In the lab, MnCr2S4 (Fd-3m) shows an ordered moment of 4.7 μB (for Mn, at 4.2 K, by neutron diffraction) and an ordered moment of 3 μB (for Cr, at 4.2 K, by neutron diffraction). HSE06+D3 gives spinel MnCr₂S₄ (space group Fd3̄m, #227) (remark: D3 may have made this false) a m_spin(Mn) of 4.23 μ_B and a m_spin(Cr) of 2.90 μ_B. Experiment gives WB4 (hexagonal hP10, P63/mmc) a bulk modulus of 262.5 GPa (single crystal, 295 K, single-crystal X-ray diffraction under pressure to 54 GPa). r2SCAN+D3 predicts that WB4 (space group P63/mmc) has a B0 of 311 GPa.